DFT results

compound & symmetry & theory & ΔE$_f$ [eV atom⁻¹] & measured \\
\hline
B4 Cs2 O7 & Fdd2 & r²SCAN+rVV10 & -2.57 & - \\
Sr2ScO3Cl & P4/nmm & r²SCAN+rVV10 & -3.40 & - \\
H7 La1 Pd2 & P4/mmm & DFT-PBE & -0.17 & - \\
cubic CsPbF3 & Pm-3m & rev-vdW-DF2 & -2.60 & - \\
hexagonal MoSi$_2$ & - & DFT-r2SCAN & -0.44 & MoSi2 (I4/mmm): formation enthalpy -137.1 kJ/mol (298 K, combustion calorimetry) \\
KZnSb & P63/mmc & DFT-HSE06 & -0.49 & - \\
Cs2 F2 Pb1 S1 & Pmn2$_1$ & DFT-r2SCAN & -2.11 & - \\
Hg1 S4 Sc2 & Fd$\bar{3}$m & DFT-r2SCAN & -1.65 & - \\
Te3 Zr1 & Cmcm & vdW-DF3-opt2 & -0.56 & - \\
Al4 Mo1 & Cm & r²SCAN+rVV10 & -0.25 & - \\
O12 Pb2 Si5 & I$\bar{4}$ & DFT-r2SCAN & -2.58 & - \\
Cl2 Hf1 Se1 & Immm & r²SCAN+D4 & -1.71 & - \\
F1 Ga1 Sr1 & Cmcm & DFT-r2SCAN & -2.29 & - \\
Ag1 Br1 Sb2 Se3 & P2$_1$/m & DFT-r2SCAN & -0.32 & - \\
CsCu2S2 & Pnnm & rev-vdW-DF2 & -0.62 & - \\
K6PdTe2 & P-6 & r²SCAN+rVV10 & -0.75 & - \\
B2 Re1 Tc1 W2 & Cm & DFT-r2SCAN & -0.30 & - \\
Nb4 Re1 Ru3 & Im$\bar{3}$m & DFT-r2SCAN & -0.25 & - \\
As1 Au1 Mg1 & Cmcm & DFT-HSE06 & -0.38 & - \\
Pd2CdGa & P4/mmm & DFT-r2SCAN & -0.56 & - \\
SiO2 & I4/mcm & r²SCAN+D3 & -2.60 & SiO2 (alpha quartz, P3121): formation enthalpy -910.7 kJ/mol (single crystal, 298.15 K) \\
Ag2 O1 & Fm$\bar{3}$m & DFT-r2SCAN & 0.12 & Ag2 O1 (Pn-3m): formation enthalpy -31.1 kJ/mol, or -0.107 eV/atom (298.15 K) \\
Ca1 Ga2 O6 Si1 & P$\bar{1}$ & DFT-r2SCAN & -2.68 & - \\
O5 Se1 Tl1 V1 & Pna2$_1$ & DFT-r2SCAN & -1.61 & - \\
Cd2 Ni3 S2 & R$\bar{3}$m & DFT-r2SCAN & -0.41 & - \\
Cs1 Hg1 Si1 Te3 & P$\bar{1}$ & DFT-PBEsol & -0.42 & - \\
CsCuHfSe3 & Cmcm & r²SCAN+rVV10 & -1.32 & - \\
Au1 C1 V2 & P6$_3$/mmc & DFT-r2SCAN & -0.44 & - \\
N2 Sn1 Zn1 & Pmc2$_1$ & DFT-HSE06 & 0.02 & - \\
Al1 Cd1 Li2 & F$\bar{4}$3m & DFT-PBEsol & -0.23 & - \\
Cu4 Na1 S4 & P$\bar{3}$m1 & r²SCAN+rVV10 & -0.49 & - \\
Ca5Pt3Au2As5 & P-6m2 & r²SCAN+rVV10 & -1.04 & - \\